DFT results

GGA-PBE run on Ti2PdZn (P4/mmm, #123), biaxially strained by -1% in the (001) plane finished: density of states within about 0.2 eV of the Fermi level = 1.121 states/eV per atom, mean Fermi velocity = 2.458 10⁵ m/s, energy relative to the unstrained cell = 1.188 meV/atom, mean in-plane stress, positive in tension = -0.810 GPa
GGA-PBEsol run on ScNbGa2 (P4/mmm, #123) finished: density of states within about 0.2 eV of the Fermi level = 0.683 states/eV per atom, mean Fermi velocity = 2.915 10⁵ m/s
PW91 run on PtNiGeSi (P21/m, #11) finished: density of states within about 0.2 eV of the Fermi level = 0.346 states/eV per atom
r²SCAN run on Na3SbAs2Cl2 (Fmm2) finished: density of states within about 0.2 eV of the Fermi level = 0.322 states/eV per atom
GGA-PBE run on Y2GaAs3 (P-6m2, #187) (remark: doubtful) finished: density of states within about 0.2 eV of the Fermi level = 0.294 states/eV per atom
LDA run on hexagonal yttrium disilicide, biaxially strained by +2% in the (0001) plane finished: density of states within about 0.2 eV of the Fermi level = 0.595 states/eV per atom, energy relative to the unstrained cell = 8.709 meV/atom, mean in-plane stress, positive in tension = 3.837 GPa
r²SCAN run on Ag3Au2InSn2 (Pm, #6), -0.8% [001] uniaxial strain finished: density of states within about 0.2 eV of the Fermi level = 0.308 states/eV per atom, energy relative to the unstrained cell = 0.044 meV/atom, uniaxial stress, positive in tension = -0.151 GPa
GGA-PBE run on NbReS2Se2 (R3m, #160), under an applied pressure of 2 GPa finished: density of states within about 0.2 eV of the Fermi level = 0.525 states/eV per atom
GGA-PBEsol run on molybdenum diphosphide (C2/m, #12), +2% [010] uniaxial strain finished: density of states within about 0.2 eV of the Fermi level = 0.257 states/eV per atom, energy relative to the unstrained cell = 5.047 meV/atom, uniaxial stress, positive in tension = 5.510 GPa
r²SCAN+rVV10 run on NiPt3Si4 (Pm, #6), biaxially strained by +2.4% in the (001) plane finished: density of states within about 0.2 eV of the Fermi level = 0.239 states/eV per atom
r²SCAN run on niobium(IV) oxide (R3m, #160), under an applied pressure of 8 GPa finished: density of states within about 0.2 eV of the Fermi level = 0.738 states/eV per atom, mean Fermi velocity = 2.348 10⁵ m/s
PW91 run on Cs2InBiCl6 (P4/mmm, #123), [110], [001] shear strain component = +4.5% (remark: doubtful) finished: density of states within about 0.2 eV of the Fermi level = 0.166 states/eV per atom
LAK run on HfMoN2 (P-6m2, #187), under an applied pressure of 3 GPa finished: density of states within about 0.2 eV of the Fermi level = 0.218 states/eV per atom, mean Fermi velocity = 2.070 10⁵ m/s
PW91 run on columbium, under an applied pressure of 9 GPa finished: density of states within about 0.2 eV of the Fermi level = 1.432 states/eV per atom, mean Fermi velocity = 5.884 10⁵ m/s, Drude plasma energy (mean over directions) = 9.837 eV, resistivity times mean free path, ρλ (mean over directions) = 3.688 10⁻¹⁶ Ω m² [observed: Nb (Im-3m) at ambient pressure: plasma energy = 7.21 eV (from infrared Drude fit, optical), product of resistivity and mean free path = 3.72 10⁻¹⁶ Ω m² (the material constant of Mayadas et al.)]
PBE+U run on La6AgIn (P-6m2), on the lattice of Eu6AgIn finished: density of states within about 0.2 eV of the Fermi level = 1.280 states/eV per atom
GGA-PBE run on Ag2H2OS (Pm), on the lattice of Na2H2OS (remark: doubtful) finished: density of states within about 0.2 eV of the Fermi level = 0.043 states/eV per atom
SCAN run on columbium carbide (P-6m2, #187), keeping the NbN lattice finished: density of states within about 0.2 eV of the Fermi level = 0.673 states/eV per atom, mean Fermi velocity = 4.343 10⁵ m/s
GGA-PBEsol run on Nb2VN3 (Immm, #71), under an applied pressure of 3 GPa finished: density of states within about 0.2 eV of the Fermi level = 0.594 states/eV per atom, spin polarisation near the Fermi level = 16.64 %, largest spin moment on one atom = 0.839 μB
GGA-PBEsol run on AuSbSe2 (R3m, #160) finished: density of states within about 0.2 eV of the Fermi level = 0.565 states/eV per atom, mean Fermi velocity = 7.075 10⁵ m/s
r²SCAN run on TaWSi4 (C2/m, #12), biaxially strained by +2.4% in the (010) plane finished: density of states within about 0.2 eV of the Fermi level = 0.258 states/eV per atom
GGA-PBEsol run on Ag3In4Sb (Pm, #6), [100], [010] shear strain component = +1.5% finished: density of states within about 0.2 eV of the Fermi level = 0.367 states/eV per atom, energy relative to the unstrained cell = 0.220 meV/atom, shear stress = 0.212 GPa
GGA-PBE run on PdNb2S6, 2D form, in-plane ε_xx = ε_yy = +2.4% finished: density of states within about 0.2 eV of the Fermi level = 0.137 states/eV per atom, energy relative to the unstrained cell = 11.31 meV/atom, mean in-plane stress, positive in tension = 2.347 N/m
LDA run on ScBN2 (Amm2, #38) finished: density of states within about 0.2 eV of the Fermi level = 0.076 states/eV per atom
r²SCAN run on TaNbP2 (Pmm2), -1.5% biaxial strain in the (010) plane, other dimensions held finished: density of states within about 0.2 eV of the Fermi level = 0.092 states/eV per atom, energy relative to the unstrained cell = 10.90 meV/atom, mean in-plane stress, positive in tension = -7.365 GPa